* Tl3Dy2SbTe6 in C2/m: r²SCAN+rVV10 volume 33.9 Å³/atom
* triclinic CaMg5(CO3)(PO4)3(OH) in P-1, triclinic: r²SCAN+rVV10 volume 10.5 Å³/atom [observed: volume 10.72 Å³/atom (diffraction)]